| formula | symmetry | system | functional | result | measured |
|---|---|---|---|---|---|
| InAlO₃ | R32 | on the lattice of GaAlO3 | DFT-PBE | calculated direct gap E_g,dir 3.815 eV | - |
| monoclinic ZrO2 | P21/c | -2.25% biaxial strain in the (010) plane, other dimensions held | HSE06@PBE | calculated electronic band gap 5.87 eV | unstrained ZrO2 (P21/c): band gap 5.5 eV |